Computed values

Calculations on chalcopyrite CuGaSe<sub>2</sub> (I-42d) ((001) biaxial strain, ε = +1.2%) with MACE-MPA-0 (machine-learned potential) yield an average volume per atom of 23 Å3/atom. Experimentally, unstrained CuGaSe2 (I-42d) has a volume of 21.76 Å³/atom (293 K, diffraction).